Formula & Symmetry & System & measured & Functional & Remark & Result \\
\hline
TiCoSi & No. 62 & - & - & r2SCAN+DMFT at 600 K with a fixed double counting, paramagnetic & - & paramagnet's gap by DMFT 0.0 eV; mass enhancement by DMFT 1.24; electronic heat capacity coefficient γ by DMFT, per formula unit 7.6 mJ/(mol K²); largest instantaneous local moment along one axis by DMFT 1.59 μB; paramagnet's largest lasting local moment along one axis by DMFT 0.15 μB \\
FeSiB & C2/m & - & - & r²SCAN & - & magnetic moment 0.00 μB per atom \\
Rb2AsCl5 & No. 14 & (10-1) face & - & r2SCAN+rVV10 & - & surface energy 0.19 J/m² \\
Sc4Fe3Ga16 & No. 123 & - & - & r²SCAN & - & magnetic moment 0.00 μB per atom \\
Sc6IrO12 & No. 148 & (0001) face & - & r²SCAN & - & surface energy 0.92 J/m² \\
MgGa2SnN4 & No. 31 & - & - & r²SCAN & - & shear modulus 85 GPa; Young's modulus 217 GPa \\
C14S4F8 & P21/c & - & - & r2SCAN+D4 & - & lattice energy 134.8 kJ/mol \\
calcium tungsten oxide (CaWO4) & No. 13 & - & CaWO4 (scheelite, I41/a): density = 6.06 g/cm³ (298 K) & r²SCAN & - & density 6.27 g/cm³; energy above competing phases 33 meV/atom; cohesive energy 6.41 eV/atom \\
MnZnGe & Cmcm & - & - & r²SCAN & - & formation energy 0.03 eV per atom \\
FeSi-type ruthenium monosilicide & No. 198 & (110) face & - & r²SCAN & - & surface energy 2.38 J/m² \\
Zr8Co2N & No. 12 & temperature: 300 & - & r²SCAN & - & share of the heat-carrying phonons' scattering that is by four-phonon collisions at 300 K by the Boltzmann equation in r2SCAN 4.5 %; free path beyond which half of the heat is carried at 300 K by the Boltzmann equation in r2SCAN 22.3 nm \\
Ruddlesden-Popper strontium orthotitanate & No. 139 & - & formation enthalpy = -2288 kJ/mol (298 K, Kubaschewski's thermochemical tables) & r²SCAN & - & formation energy -3.34 eV per atom \\
hexagonal Sc3In & - & (10-11) face & - & r²SCAN & - & surface energy 1.41 J/m² \\
Ag2SiS3 & No. 14 & - & - & a photovoltaic cell's simulation (drift-diffusion, with HSE06's gap and AMSET on r2SCAN's bands) & - & cell efficiency under the laser at 520 nm 0.00 % \\
MgMnGe & No. 129 & - & ordered moment = 2.9 μB (powder, for Mn, 2 K, neutron diffraction) & r²SCAN & - & largest atomic moment 3.58 μB; magnetisation 0.00 T; size of the spin polarisation at Fermi level 0.00 %; lead of parallel spins over the best other order -150 meV per magnetic atom \\
Rb2Na(CO3)F & C2 & - & - & the RPA on formation and cohesion (on r2SCAN's orbitals) & - & formation energy by the RPA -2.13 eV per atom \\
BiPO4 & P21/m & - & - & AFQMC on cohesion (with the RPA's size correction) & - & cohesive energy by AFQMC 4.92 eV per atom; share of the cohesive energy that comes from correlation 46.6 % \\
galena (PbS) & Fm-3m & - & - & r2SCAN+rVV10 & - & magnetic moment 0.00 μB per atom \\
AgMnAs2O7 & No. 1 & - & - & HSE06 & - & calculated band gap 1.91 eV \\
Li2MgZrO4 & No. 119 & - & - & r²SCAN & - & formation energy -2.95 eV per atom \\
Ti2Ni3Si & P63/mmc & - & - & r²SCAN & - & largest atomic moment 0.57 μB; magnetisation 0.26 T; size of the spin polarisation at Fermi level 42 %; lead of parallel spins over the best other order 5 meV per magnetic atom \\
ScCo2Al & No. 225 & - & - & r²SCAN & the magnetic order is undecided & largest atomic moment 0.64 μB; magnetisation 0.00 T; size of the spin polarisation at Fermi level 0.00 %; lead of parallel spins over the best other order -1 meV per magnetic atom \\
nickel pyrovanadate (Ni2V2O7) & No. 14 & - & - & r2SCAN+DMFT at 600 K & - & magnetic ions' share of the states at the poorer edge of the gap by DMFT, taken as 0 if there is no gap or a wide band sets it 4 % \\
Fe5CoAl6 & No. 65 & non-spin-polarized & - & r²SCAN & - & calculated band gap 0.00 eV \\
KZn4P3 & No. 166 & - & - & LAK & - & magnetic moment 0.00 μB per atom \\
PdPt2Zn8 & No. 71 & - & - & r²SCAN & - & magnetic moment 0.00 μB per atom \\
Sc3SiN2 & P63/mmc & - & - & r²SCAN & - & shear modulus 114 GPa; Young's modulus 275 GPa \\
GePN3 & P21 & - & - & AFQMC on cohesion (against r2SCAN) & - & correction by AFQMC to the cohesive energy 0.07 eV per atom \\
Cu2ZnSiTe4 & I-4 & - & - & r²SCAN & - & formation energy -0.23 eV per atom \\
Li2SrSiSe4 & I-42m & (100) surface & - & r2SCAN+rVV10 & - & ionization energy 6.26 eV \\
MnBO3 & C2/c & - & - & spin-polarised G0W0@HSE06 (with r2SCAN+U's spin-orbit coupling added) & - & splitting of the conduction edge between the spins by G0W0 from HSE06 with spin-orbit coupling 1.92 eV; band gap by G0W0 from HSE06 with spin-orbit coupling 2.87 eV; margin from the conduction edge up to the lowest empty d level by G0W0 from HSE06 with spin-orbit coupling 0.00 eV \\
orthorhombic CrVO4 & Cmcm & - & - & r2SCAN+U & - & formation energy -2.37 eV per atom \\